First-principles data

At the r2SCAN level, B8CaMg in Pmn21 (remark: doubtful: the gap is so narrow that the bands may be crossed or inverted) shows a calculated minimum vertical band gap of 1.314 eV. According to PBEsol, ordered YSc0.5In0.5N2 in Pmmm (strained +6.75% in shear between [100] and [010]) has a directionally averaged hole effective mass (harmonic mean) of 0.309 mₑ. According to rigid-ion Morse (force field), BaO9Sn3Sr2 in P-3m1 (remark: without LO-TO splitting) has a highest phonon wavenumber at q = 0 (without LO–TO splitting) of 829 cm^-1. According to PBE+D3(BJ), S8VZr3 in P2/m has an atomic volume of 20 Å³/atom. According to PBEsol, Lu5Sn3 in P63/mcm (remark: doubtful: the average over energy may be far from the value at the Fermi level itself, and can even change the other way) has a mean density of states in a window of roughly ±0.4 eV centred on E_F of 0.553 states/eV per atom. According to HSE06@PBE, Al2O6SrZr in P4/mmm (P = 6 GPa) has a calculated band gap E_g of 3.7 eV. At the EAM (force field) level, FePd3Cu3Al in P-4m2 (+2.4% biaxial strain in the (001) plane) shows an atomic volume of 14 Å³/atom. According to PET-OMat-S (machine-learned potential), AlTa in P4/mmm (remark: without LO-TO splitting) has a highest phonon wavenumber at q = 0 (without LO–TO splitting) of 296 cm^-1. At the HSE06 level, cubic double perovskite cesium silver indium bromide shows a calculated minimum vertical band gap of 1.371 eV. As measured, it has an optical gap of 2.36 eV (powder, diffuse reflectance). According to HSE06, Ba2FeNbO6 in P4/mmm (+3% biaxial strain in the (001) plane) (remark: not the ground state) has a largest atomic spin magnetic moment of 4.238 μ_B. At the RPBE level, ordered W0.125Mo0.875 in P2/m (strained +3.6% in shear between [001] and [010]) shows a mean density of states in a window of roughly ±0.2 eV centred on E_F of 0.626 states/eV per atom. At the PBEsol level, a sheet of WO2 shows an ionization potential of 6.3 eV. According to PBEsol, GeS4Sb4 in P-3m1 (remark: doubtful: it includes the strain energy of another functional's geometry) has an enthalpy of formation of -0.2 eV/atom. At the PBE level, MoO8Ta3 in Immm (P = 20 GPa) shows a mean density of states in a window of roughly ±0.4 eV centred on E_F of 0.345 states/eV per atom, a spin polarization P close to the Fermi level of -5.02 % and a largest atomic spin magnetic moment of 1.097 μ_B. According to PBEsol, Co2Ni2RuSi10 in I4mm (biaxially strained by -0.75% in the (001) plane) has an atomic volume of 13 Å³/atom. At the PET-MAD-S 1.6 (machine-learned potential) level, ZrGe3Si2N8 in C2 shows an atomic volume of 11 Å³/atom. At the PBE level, TaSbO5 in Pmc21 (remark: doubtful) shows a directionally averaged hole effective mass (harmonic mean) of 3.165 mₑ. According to GFN1-xTB (tight binding), Mo3NbS8 in Pmm2 (remark: doubtful: it relaxed to a cell whose proportions differ from the given one's by over 8%) has a mean density of states in a window of roughly ±0.4 eV centred on E_F of 0.309 states/eV per atom. According to PBEsol, La2MnNiS6 in Fm-3m (P = 7.5 GPa) has a unit cell dimension a of 8.838 angstrom, a density ρ of 5.617 g/cc, a mean nearest-neighbour (NN) spacing of 2.382 angstrom, a distance from nickel to the closest atom in its first coordination shell of 2.192 angstrom, a maximum first-shell Ni–neighbour separation r_max of 2.192 angstrom and a ΔV/V of -6.283 %. At the LDA level, a two-dimensional (2D) nanosheet of BiInSTe2 (remark: doubtful) shows an ionization potential of 5.6 eV. According to r2SCAN, bismuth (Bi) in Fm-3m (remark: doubtful) has a mean density of states in a window of roughly ±0.2 eV centred on E_F of 0.712 states/eV per atom. At the WC level, MoN in P63/mmc shows a mean density of states in a window of roughly ±0.2 eV centred on E_F of 0.382 states/eV per atom. At the rigid-ion Morse (force field) level, ordered Sn0.75Si0.25O2 in Cmmm shows an atomic volume of 11 Å³/atom. According to r2SCAN, W3MoO12 in Cm (-2.4% uniaxial strain along [100]) has a calculated band gap E_g of 1.3 eV.